At the PET-OMAD-S (machine-learned potential) level, KInTe2 (#140) shows a formation energy of -0.68 eV/atom.
According to MACE-MPA-0 (machine-learned potential), CsRb5Au2Ge8 (Pmm2) has a formation energy of -0.26 eV/atom.
According to rev-vdW-DF2, ZrSnS2Se2 (#8) (remark: doubtful: it includes the strain energy of another functional's geometry) has a formation energy of -0.92 eV/atom.
At the DFT (PBEsol) level, In3PAs2 (#44) (remark: doubtful: it includes the strain energy of another functional's geometry) shows a formation energy of -0.19 eV/atom.
According to DFT (PBE), In2GaAlP4 (#38) has a formation energy of -0.37 eV/atom.
At the SevenNet-0 (machine-learned potential) level, hexagonal GaTe (P63/mmc) (remark: doubtful: it includes the strain energy of another functional's geometry) shows a formation energy of -0.37 eV/atom. Experimentally, GaTe (C2/m) has a formation enthalpy of -78 kJ/mol (298 K, calorimetry).
According to DFT (PBE), Ti2WMoSi4 (#25) has a formation energy of -0.35 eV/atom.
At the DFT (PBEsol) level, CoB (Pnma) shows a formation energy of -0.48 eV/atom.
At the PET-MAD-S 1.6 (machine-learned potential) level, CdAl2Se4 (Fd-3m) shows a formation energy of -0.93 eV/atom.
According to PET-OMat-S (machine-learned potential), Th3Co3Sn2Pb (#38) has a formation energy of -0.45 eV/atom.
According to DFT-LDA, FeCoSeTe (#25) (remark: doubtful: it includes the strain energy of another functional's geometry) has a formation energy of -0.10 eV/atom.
At the DFT (PBE) level, Sn2GeSi (R3m) shows a formation energy of 0.10 eV/atom.
At the SCAN level, ScAl4InN6 (#12) (remark: doubtful: it includes the strain energy of another functional's geometry) shows a formation energy of -1.22 eV/atom.
At the PET-MAD-S 1.6 (machine-learned potential) level, GeSi4C (Cm) shows a formation energy of 0.19 eV/atom.
At the revPBE level, TiO2(B) (#12) (remark: doubtful: it includes the strain energy of another functional's geometry) shows a formation energy of -2.88 eV/atom. When TiO2 (P42/mnm) is measured, the formation enthalpy is -943.9 kJ/mol (298 K, CODATA review of thermochemical data).
At the MACE-MPA-0 (machine-learned potential) level, CsRbSnClI5 (Imm2) shows a formation energy of -1.15 eV/atom.
According to r2SCAN meta-GGA, Pb3ZrSn2O9 (Amm2) has a formation energy of -2.00 eV/atom.
At the PET-OMat-S (machine-learned potential) level, Mg2HgZn2Te5 (#160) shows a formation energy of -0.55 eV/atom.
According to DFT (PBEsol), Ag2Ni3Sn2 (#12) has a formation energy of 0.04 eV/atom.
At the PET-OMat-S (machine-learned potential) level, Cs2PbGeIBr5 (#107) shows a formation energy of -1.29 eV/atom.
According to rev-vdW-DF2, HfSiC2 (R3m) (remark: doubtful: it includes the strain energy of another functional's geometry) has a formation energy of -0.10 eV/atom.
At the DFT (PBE) level, WMo2Si6 (#21) (remark: doubtful: it includes the strain energy of another functional's geometry) shows a formation energy of -0.40 eV/atom.
According to DFT (PBEsol), Hg3Cd2SeTe4 (Cm) has a formation energy of -0.22 eV/atom.
At the DFT (PBE) level, a sheet of Bi4Te3S3 shows a formation energy of -0.25 eV/atom.